Computed values

MgVO3 [Cmcm] by PBEsol+DMFT → calculated bandgap energy 1.57 eV
NiAl2 [P21/m] by HISS → calculated bandgap energy 0.00 eV
BaSrScNbO6 [Cm], +0.5% equibiaxial strain in (001) by HSE → calculated bandgap energy 4.35 eV
GeP2 [Pa-3], at 8 GPa by HSE → calculated bandgap energy 0.00 eV
YNbGe [P4/nmm] by HSE → calculated bandgap energy 0.00 eV
In2Al5As4P3 [R3m] by HSE → calculated bandgap energy 1.58 eV
LiCaAs [P4/nmm] by HSE → calculated bandgap energy 1.78 eV
CoAu2CuSn2 [Immm], uniaxially strained by +1.5% along [100] by HSE (remark: not the ground state) → calculated bandgap energy 0.00 eV
A15 Nb3Ir, +1% biaxial strain in (001), no Poisson relaxation by HSE → calculated bandgap energy 0.00 eV [experiment: unstrained Nb3Ir (A15, Pm-3n): band gap 0 eV (a metal, no gap)]
HgAsP [R3m] by HISS → calculated bandgap energy 0.66 eV
PtGeS [Pca21] by HSE → calculated bandgap energy 1.36 eV
Rb2ZrBr6 [I4/m] by evGW0@r²SCAN → calculated bandgap energy 5.47 eV
ZrS2 [Fd-3m] by HSE → calculated bandgap energy 1.25 eV [experiment: ZrS2 (phase not stated): band gap 1.68 eV (single crystal, 298 K, indirect, E perpendicular to c, optical transmission)]
La4O [Pm-3m], -0.8% equibiaxial strain in (110) by r²SCAN → calculated bandgap energy 0.00 eV
LaBr2I [Cmcm] by GGA-PBEsol → calculated bandgap energy 2.20 eV
NbSi2C3 [P63mc] by HSE → calculated bandgap energy 0.00 eV
monoclinic BaBiO3 [C2/m], +1% biaxial strain in the (001) plane by r²SCAN+SOC → calculated bandgap energy 0.20 eV
RbFeSe2 [C2/c] by LDA → calculated bandgap energy 0.30 eV
SrBi2S4 [R-3m] by HSE → calculated bandgap energy 1.76 eV
Lu2CrO6 [I-42m] by HSE → calculated bandgap energy 3.55 eV
BaZrN2 [P4/nmm], at p = 4 GPa by GGA-PBEsol → calculated bandgap energy 0.88 eV [experiment: BaZrN2 (P4/nmm) at ambient pressure: band gap 1.97 eV (polycrystal, optical absorption edge)]
ScInGa2N4 [Cm], lattice fixed to that of ScInAl2N4 by PBE0 → calculated bandgap energy 3.47 eV
TiAg2Sb [P4/mmm], lattice fixed to that of TiCu2Sb by HSE → calculated bandgap energy 0.00 eV
MgIn2Se4 [P-42m] by HSE → calculated bandgap energy 2.03 eV
BaTeWO6 [P3] by LDA → calculated bandgap energy 2.93 eV
CuNiBi2In8 [I4/mmm] by optPBE-vdW → calculated bandgap energy 0.00 eV
Be3Zn3Se5Te [P3m1] by HSE → calculated bandgap energy 1.85 eV
Fe8Co2InSn [I4/mmm] by HSE (remark: doubtful: it relaxed to a cell whose proportions differ from the given one's by over 8%) → calculated bandgap energy 0.00 eV
Sc2MnOs2Sn [P-3m1] by GGA-PBEsol → calculated bandgap energy 0.00 eV
Ba2VO4 [I4/mmm], +3% biaxial strain in the (100) plane, other dimensions held by optB86b-vdW+U → calculated bandgap energy 1.19 eV
LaNaOTe [P4/nmm] by HSE → calculated bandgap energy 2.85 eV
ScCu2GaO4 [P-3m1] by HSE → calculated bandgap energy 2.49 eV